Q: What does r²SCAN+rVV10 give for Ba3PS [P3m1]?
A: The cell volume per atom is 41.9 A^3/atom.

Q: What does r2SCAN give for GeMnNd [P4/nmm]?
A: The cell volume per atom is 21.7 A^3/atom.

Task: estimate the PBEsol result for N5TeZr4 [P-3m1].
Answer: cell volume per atom 14.4 A^3/atom

Task: estimate the PBEsol result for AuO6Y3 [Cmmm].
Answer: cell volume per atom 14.1 A^3/atom

Task: estimate the r²SCAN+rVV10 result for S11Sb2Ti4 [P-1].
Answer: cell volume per atom 23.4 A^3/atom

Task: estimate the r2SCAN result for Rb2Hf6C3O6 [P21/c].
Answer: cell volume per atom 15.0 A^3/atom

Task: estimate the r2SCAN result for Co5Ir2 [C2/m].
Answer: cell volume per atom 12.2 A^3/atom

Q: What does PBEsol give for LuPtSn [P-62m]?
A: The cell volume per atom is 20.4 A^3/atom.

Q: What does HSE06 give for MgNi2Ga2 [P-3m1]?
A: The cell volume per atom is 14.4 A^3/atom.

Q: What does r²SCAN+rVV10 give for Se4SnTe8Zn11 [P1]?
A: The cell volume per atom is 26.9 A^3/atom.

Task: estimate the r2SCAN result for F2V [Pnma].
Answer: cell volume per atom 12.7 A^3/atom
In the lab, F2V (P42/mnm) shows a volume of 12.44 Å³/atom (diffraction).

Q: What does r²SCAN+rVV10 give for F7SnY [P2_1]?
A: The cell volume per atom is 14.5 A^3/atom.
When it is measured, the volume is 14.43 Å³/atom (293 K, diffraction).

Q: What does r²SCAN+D4 give for BiCl3 [P6_3/mmc]?
A: The cell volume per atom is 33.4 A^3/atom.
Experimentally, BiCl3 (Pna21) has a volume of 27.58 Å³/atom (diffraction).

Q: What does HSE06 give for BCa3O32V12 [P1]?
A: The cell volume per atom is 12.7 A^3/atom.

Task: estimate the r2SCAN result for Al2MgN4Si [Pc].
Answer: cell volume per atom 10.5 A^3/atom

Q: What does r²SCAN+rVV10 give for BaScSi3 [P6/mmm]?
A: The cell volume per atom is 23.6 A^3/atom.